* Ba2CN2I2 [C2/m]: HISS theoretical VBM–CBM gap 5.08 eV
* Ag2SiTe3 [Cc]: HSE06 theoretical VBM–CBM gap 1.05 eV
* CdZnTe2 [Pmc21]: r2SCAN theoretical VBM–CBM gap 1.40 eV
* ZrNiAl-type LaPdSn, (10-10) face, 6.6 Å film: PBEsol theoretical VBM–CBM gap 0.00 eV
* Ba2SrZn [P4mm]: PBEsol theoretical VBM–CBM gap 0.00 eV
* MnPdTe4, (010) film, about 8 Å thick ({11-20} on the underlying hexagonal axes): HSE06 theoretical VBM–CBM gap 0.00 eV
* Cu4Zn2SnGeSe8 [Amm2]: HSE06 theoretical VBM–CBM gap 0.70 eV
* CaLaPdAg [Pm]: HSE06 theoretical VBM–CBM gap 0.00 eV
* In5As2Sb3 [Imm2], (100) face, 9.0 Å film: HSE06 theoretical VBM–CBM gap 1.36 eV [observed: bulk InAs0.4Sb0.6 (alloy, F-43m): optical gap = 0.1 eV (298 K, approximate composition of gap minimum; may be raised by Moss-Burstein shift, optical absorption)]
* Co2SnGe [P21/c], (001) face, 8.1 Å film: HSE06 theoretical VBM–CBM gap 0.00 eV
* Na3AuO2 [P42/mnm]: r2SCAN theoretical VBM–CBM gap 2.06 eV
* Cu2O [Pn-3m], (311) face, 7.6 Å film: HISS theoretical VBM–CBM gap 1.03 eV [observed: bulk Cu2O (Pn-3m): band gap = 2.12 eV (300 K)]
* HfCrS2Te2 [P2/m]: r²SCAN+rVV10 theoretical VBM–CBM gap 0.00 eV
* SnSi3O8 [P3]: r2SCAN theoretical VBM–CBM gap 4.17 eV
* BaIn6Ga2 [P4/mmm]: HSE06 theoretical VBM–CBM gap 0.00 eV
* MoNi4 [I4/m], (101) surface, 11.9 Å film: HSE06 theoretical VBM–CBM gap 0.00 eV [observed: bulk MoNi4 (I4/m): band gap = 0 eV (metallic, no gap)]